formula & symmetry & method & remark & result & experiment \\
\hline
NbO2Cl(110) slab & P4/n, No. 85 & r2SCAN meta-GGA & may be polar & surface energy γ 0.92 J/m2 & - \\
Mg3(BO3)2 & Pnnm, No. 58 & HSE06 hybrid DFT & - & average volume per atom 9.3 A^3/atom & volume 9.29 Å³/atom (diffraction) \\